Simulation summary

Hf₂TiVN₄ (Cmmm) / DFT (LDA) (remark: doubtful: it includes the strain energy of another functional's geometry) / heat of formation -1.93 eV/atom
PdNiGe₂(100) surface (Pmn2₁), 7.0 Å thick layer / DFT-PBEsol / work function Φ 4.55 eV
AgReO4 (I41/a), neutral Ag vacancy, 24-atom cell / DFT-r2SCAN / total spin moment ms of the cell 0.999 Bohr magnetons / maximum spin magnetic moment on a single atom 0.229 Bohr magnetons
In₂PAs(001) surface (P2₁3), 11.1 Å thick layer / DFT-HSE06 / theoretical smallest valence-to-conduction band gap at the same k-point 1.092 eV
Cs2S3 (Cmc21), (100) surface, 15.1 Å film / DFT-r2SCAN / average nearest-neighbour interatomic distance 2.626 Å / slab thickness between the outermost nuclei 14.67 Å / shortest interatomic distance 2.059 Å
TiW(010) surface (Cmmm), 6.8 Å thick layer / DFT-PBE / average nearest-neighbour interatomic distance 2.700 Å / slab thickness between the outermost nuclei 4.606 Å / shortest interatomic distance 2.654 Å
AgSi4 (Fmmm), (100) surface, 9.8 Å film / DFT-PBEsol / specific surface energy 0.39 J m⁻²
arsenopyrite FeAsS / DFT-r2SCAN (remark: doubtful: it includes the strain energy of another functional's geometry) / heat of formation -0.37 eV/atom
diamond-cubic Ge (Fd-3m), (001) surface, 5.8 Å film, hydrogen-capped / DFT (LDA) / theoretical smallest valence-to-conduction band gap at the same k-point 1.828 eV
BiSb3Te6 (Cm), sheet, 1 layer / MACE-MPA-0 (machine-learned potential) (remark: doubtful: it includes the strain energy of another functional's geometry) / heat of formation -0.17 eV/atom
CsKAg₂TiTe₄ (Pma2) / PET-OMat-S+D3(BJ) (machine-learned potential) / volume 33.0 Å^3/atom
α-quartz SiO₂(0001) surface, 5.4 Å thick layer / PET-OMat-S (machine-learned potential) / specific surface energy 2.23 J m⁻² [experimental value: SiO2 (quartz, P3121): mean surface energy 0.78 J/m² (powder)]
scrutinyite (PbO₂), (100)-oriented surface, 7.6 Å thick layer / DFT-PBE / IP 7.80 eV
BiSbTe₃ (C2/m), nanosheet, 1 ML / PBE+D3(BJ) / energy of cleavage 0.46 J m⁻²
scheelite-type BaWO₄ / DFT-PBEsol / C44 27.00 GPa / Hill-averaged Poisson ratio 0.322 / longitudinal acoustic velocity (polycrystalline average) 3.862 km s⁻¹ / isotropic aggregate VS 1.978 km s⁻¹ / θD from the mean sound velocity 259.4 K
Na₃Cl₂I (P3̄m1), with +2.4% equibiaxial strain parallel to (0001) in the ordered crystal's frame / DFT-PBE / a 4.328 Å / lattice parameter c 10.22 Å
WGeSi(100) surface (I4mm), 8.1 Å thick layer / DFT (LDA) / work function Φ 5.08 eV
MnP-type NiGe(010) surface, 3.5 Å thick layer / DFT-r2SCAN / average nearest-neighbour interatomic distance 2.348 Å / slab thickness between the outermost nuclei 2.572 Å / shortest interatomic distance 2.348 Å
CuAl2-type AgIn₂ / DFT-PBE / volume 23.4 Å^3/atom [experimental value: volume 22.17 Å³/atom (diffraction)]
paraguanajuatite (Bi₂Se₃), nanosheet, 1 ML / DFT (LDA) / conduction band minimum below the vacuum level 5.11 eV
BiInO3 (R32), neutral In vacancy, 30-atom cell / AM05 (remark: doubtful) / total spin moment ms of the cell 0.125 Bohr magnetons / maximum spin magnetic moment on a single atom 0.018 Bohr magnetons
RhPt(112̄0) surface (R3̄m), 9.7 Å thick layer / DFT-PBE / specific surface energy 2.10 J m⁻²
Sn3S2Te3Se, sheet / DFT-HSE06 (remark: doubtful) / conduction band minimum below the vacuum level 5.18 eV
Pb2SnGeS4 (Pm), sheet, 2 layers / rev-vdW-DF2 / average nearest-neighbour interatomic distance 2.601 Å / thickness excluding van der Waals radii 19.85 Å / avg. interlayer spacing 11.34 Å
graphite (C) (P6₃/mmc), substitutional silicon dopant (Si_C) (site 1 of 2), 1 out of 36 / rev-vdW-DF2 (remark: doubtful: it includes the strain energy of another functional's geometry) / substitution energy 4.05 eV
In₂TeSe (P3m1), nanosheet, 1 ML / PBEsol+D3 / theoretical electronic band gap 1.12 eV
In₂GaSbAs₂ (P3m1), silicon-for-gallium substitution (Si_Ga) (next to 3 As and 1 Sb), 1 out of 6 / DFT-r2SCAN / a 4.336 Å / lattice parameter c 21.20 Å / mean dopant–neighbour distance over the 4 closest atoms 2.524 Å / relative change in volume per atom 0.245 %
Al₄P₂AsSb(112̄0) surface (R3m), 6.1 Å thick layer / DFT-PBE / specific surface energy 0.70 J m⁻²
ZrTaIr₂Si₂ (Pmn2₁), neutral silicon antisite on the iridium site (Si_Ir) (site 2 of 2), 24 atoms per supercell / DFT-PBEsol / D(E) averaged from about 0.4 eV below to about 0.4 eV above EF 0.422 states/eV per atom
HfZr₂SiO₈ (I4̄), neutral silicon antisite on the zirconium site (Si_Zr) (4-fold site), 24 atoms per supercell / HSE06@PBE / theoretical largest energy gap near the Fermi level 6.143 eV / theoretical highest occupied to lowest unoccupied eigenvalue gap 6.143 eV
wurtzite ZnTe / DFT-PBEsol / a 4.280 Å / lattice parameter c 7.047 Å / crystallographic density Dx 5.732 g/cm3 / average nearest-neighbour interatomic distance 2.627 Å / shortest interatomic distance 2.627 Å [experimental value: a = 4.31, c = 7.09 Å (wurtzite, 298 K); ZnTe (zincblende, F-43m): density 5.636 g/cm³]
GeHf₃O₈ (P4̄m2), neutral germanium antisite on the hafnium site (Ge_Hf) (site 1 of 2), pure-element reservoirs, 24-atom supercell / DFT-PBEsol (remark: doubtful) / formation energy E_f 4.95 eV